C4CoSc3 (space group #71)
functional: GGA-PBEsol
volume: 11 Å³ per atom
measured: volume 11.11 Å³/atom (293 K, diffraction)

CsKTiMoN4 (space group Pca21)
functional: r²SCAN
volume: 19 Å³ per atom

MgTaVCoIr2Sb3 (space group Cc)
functional: r²SCAN
volume: 19 Å³ per atom

AlBCaS4 (space group #40)
functional: r²SCAN
volume: 20 Å³ per atom